DFT results

Pd₂Se₃ (space group Pbcn) was studied in r2SCAN+rVV10, where its Drude plasma frequency for E ∥ a equals 3.31 eV, its plasma frequency along the b axis equals 3.01 eV, its plasma frequency for light polarized along c equals 3.44 eV and its max. eigenvalue of the ω_p tensor equals 3.44 eV.

spinel MgCr₂O₄ was studied in r2SCAN+U+rVV10, where its magnetization M equals 0.00 μB/atom.

Pd₄Sn (space group I4/m) was studied in DFT (r2SCAN), where its bulk modulus K equals 172 GPa.

PdAu₄In₂ (space group Cmmm) (start: PBEsol) was studied in G0W0 from PBEsol, where its PBEsol+G0W0 quasiparticle lifetime of electrons 2 eV above the Fermi level equals 11.5 fs, its electron inelastic mean free path at 2 eV (G0W0 on top of PBEsol) equals 12.2 nm, its inelastic lifetime τ of 2 eV holes from PBEsol-based G0W0 equals 11.3 fs, its hole IMFP at 2 eV from PBEsol-based G0W0 equals 2.7 nm and its electron inelastic mean free path at 5 eV (G0W0 on top of PBEsol) equals 3.3 nm.

Within r2SCAN+U+rVV10, BaCo(PO₄)F (space group P2₁2₁2₁) is found to have a modulus of rigidity of 38 GPa and a Young's modulus E of 99 GPa.

β-Al2TiO5 (space group Cmcm) was studied in Boltzmann equation in r2SCAN, where its fractional contribution of intermode tunnelling to κ_ph at T = 300 K from the phonon Boltzmann equation in r2SCAN equals 6.70 %, its lowest directional κ_L at 300 K (r2SCAN) equals 11.61 W m-1 K-1, its mean relative phonon linewidth at 300 K (BTE, r2SCAN) equals 2.42 % and its BTE-calculated mean phonon thermal conductivity κ_ph at 300 K using the r²SCAN functional equals 12.47 W m-1 K-1. Experiment gives it a thermal conductivity of 2 W/(m K).

Within perturbation theory (r2SCAN), antiperovskite Sr₃SbN is found to have a high-frequency dielectric constant used as input to AMSET of 8.2.

Zn3WN4 (space group Pmn21) was studied in DD-RSH-CAM with spin-orbit coupling, where its computed DD-RSH-CAM E_g(min. direct) − E_g(fundamental) equals 0.23 eV.

MgCdSi₂As₄ (space group I-4) was studied in Boltzmann equation in the hybrid HSE06, where its κ_C/(κ_P + κ_C) at 300 K (phonon BTE, HSE06) equals 1.00 %, its max-to-min anisotropy ratio of the phonon thermal conductivity at 300 K from HSE06 BTE calculations equals 1.12, its κ_L along the lowest-κ direction at 300 K (HSE06, BTE) equals 9.68 W m-1 K-1, its mean ratio of phonon linewidth to phonon frequency at 300 K from the Boltzmann equation with HSE06 force constants equals 0.70 % and its orientation-averaged phonon thermal conductivity at 300 K calculated with the HSE06 hybrid functional equals 10.5 W m-1 K-1.

Within anisotropic Eliashberg theory in r2SCAN, In₃S₄ (space group C2/m) is found to have a T_c (anisotropic Eliashberg, r2SCAN, any SOC correction included) of 3.0 K.

Within linear response in r2SCAN, Nb₄BeC₂ (space group Cmcm) is found to have a total EPC strength of 0.35.

Within r2SCAN+U, Mg6MnO8 (space group Fm-3m) is found to have a bulk modulus K of 152 GPa.

The (10-10) surface plane of Ta₃N (space group P6₃22) was studied in DFT (r2SCAN), where its E_vac − E_F equals 3.54 eV.

Ba3TaP3O (space group Pnma) was studied in r2SCAN+rVV10, where its bulk modulus K equals 46 GPa.

Within DFT (r2SCAN), the (130) surface plane of K₂MgS₂ (space group Ibam) is found to have a γ_surf of 0.33 J/m2.

Within Meep, on r2SCAN, PdSbSe (space group P2₁3) is found to have a wire-grid polarizer extinction ratio at 365 nm of 30.7 dB and a transmittance of the wire-grid polariser at a wavelength of 365 nm of 67 %.

HoRuGa₃ (space group Pm-3m) was studied in DFT (r2SCAN), where its ΔE_f equals -0.64 eV per atom.

Within DFT (r2SCAN), SrPd₂Zn₂ (space group I4/mmm) is found to have an rms group velocity of electrons at the Fermi energy of 7.11 10⁵ m/s, a Drude plasma frequency for E ∥ a of 5.21 eV, a plasma frequency along the b axis of 5.21 eV and a plasma frequency for light polarized along c of 3.03 eV.

Within HSE06, on the structure from r2SCAN+U, of the electrons alone, at long wavelengths, TlFeMo₂O₈ (space group Pnma) is found to have a birefringence Δn of 0.057 and an optical refractive index of 1.982.

chalcostibite CuSbS₂ was studied in r2SCAN+rVV10, where its modulus of rigidity equals 31 GPa and its Young's modulus E equals 78 GPa.

Within r2SCAN+rVV10, NiAs-type NiTe is found to have a bulk modulus K of 112 GPa. As measured, it has a bulk modulus of 103 GPa.

spinel ZnGa2O4 (space group Fd-3m) (temperature: 300, grain: 20) was studied in hybrid DFT (HSE06), where its lattice thermal conductivity along the most conductive direction at 300 K from the Boltzmann transport equation with HSE06 equals 23.34 W m-1 K-1, its isotropic average of κ_l at 300 K in the absence of isotopic disorder (HSE06 Boltzmann transport calculation) equals 23.77 W m-1 K-1, its HSE06-BTE ratio of four-phonon to total scattering for heat-conducting modes at T = 300 K equals 4.0 %, its mean free path above which phonons carry half of the heat at 300 K (Boltzmann transport, HSE06) equals 182.5 nm, its 300 K lattice thermal conductivity (LTC) along a from the Peierls–Boltzmann equation using HSE06 equals 23.34 W m-1 K-1 and its κ_lat along the b axis at 300 K from the phonon Boltzmann equation in HSE06 equals 23.34 W m-1 K-1. In experiments on it, the thermal conductivity is 22.1 W/(m K) (single crystal, 295 K, laser flash diffusivity).

CoGa4 (space group R-3m) was studied in DFT (r2SCAN), where its width of the spectral range with hyperbolic behavior equals 0.00 eV, its C* value in CIELAB colour space equals 2, its CIE 1976 lightness (L*) equals 84.5, its colour coordinate a* equals -1, its CIELAB yellow-blue coordinate b* equals -2 and its smallest principal plasma frequency ħω_p equals 3.48 eV.

B2 ScPt (gap: HSE06, wavelength: 193, period: 100, width: 30, height: 150) was studied in r2SCAN, with independent particles, where its Re(ñ) of the film at 193 nm equals 1.60 and its k_film(193 nm) equals 2.70.

Within DFT (r2SCAN), Zr₂TiN₂ (space group Immm) is found to have a density of 6.41 g/cm3, a signed distance to the hull of all other phases (positive above) of 102 meV/atom, a cohesive energy per atom of 6.67 eV per atom and a DOS at the Fermi level of 0.50 per eV per atom.

TiNb5C4 (space group C2/m) was studied in r2SCAN with the coupling to phonons, where its Sommerfeld coefficient γ (r2SCAN, SOC-corrected where applicable) equals 11.71 mJ/(mol K²).

BaSrO2 (space group R-3m) was studied in DFT (r2SCAN), where its r2SCAN-BTE κ_l ∥ a at 300 K equals 3.94 W m-1 K-1, its r2SCAN lattice thermal conductivity κ_L in the b direction at 300 K from the phonon Boltzmann equation equals 3.94 W m-1 K-1, its c-axis phonon thermal conductivity κ_ph at T = 300 K (Boltzmann transport equation, r²SCAN meta-GGA) equals 4.00 W m-1 K-1, its thermal-conductivity-weighted median phonon mean free path at 300 K from r2SCAN BTE calculations equals 14.0 nm, its isotopically pure average lattice thermal conductivity at 300 K (r2SCAN, BTE) equals 3.97 W m-1 K-1 and its τ_4ph⁻¹/τ_tot⁻¹ for heat-carrying modes (r2SCAN-BTE, T = 300 K) equals 12.1 %.

The (001) surface plane of GaSi₃C₃N (space group Pm) was studied in DFT (r2SCAN) (remark: may be polar), where its γ_surf equals 2.46 J/m2.

Zr₃SiO₈ (space group I-42m) was studied in a fit to the RPA's screening (on r2SCAN's bands), where its screening wavenumber equals 1.49 Å⁻¹.

Within DFT (r2SCAN), Fe6Ga2C (space group P4/mmm) is found to have a largest atomic magnetic moment of 2.75 Bohr magnetons, a magnetization of 0.61 T, an absolute DOS spin polarization at E_F of 8 % and a min(E_non-FM) − E_FM of -26 meV per magnetic atom.

Ti₄ON (space group P2/m) was studied in DFT (r2SCAN), where its r2SCAN electron-phonon resistivity at 300 K in the lowest-resistivity direction equals 25.47 uOhm cm, its maximum-to-minimum directional resistivity ratio from the r²SCAN functional equals 2.94, its Ziman resistivity ρ_e-ph at T = 77 K (r²SCAN) equals 3.88 uOhm cm, its r2SCAN phonon-limited TCR at 300 K equals 0.420 % per K, its electron transport lifetime τ_tr at 300 K (Drude model, r2SCAN) equals 11.4 fs and its r2SCAN plasma frequency equals 3.13 eV.

beta-Ag₂MoO₄ was studied in a photodiode's simulation (drift-diffusion, with HSE06's gap and AMSET on r2SCAN's bands), where its bandwidth-efficiency product (BEP) equals 0.00 GHz and its quantum efficiency η at λ = 355 nm equals 0.00 %.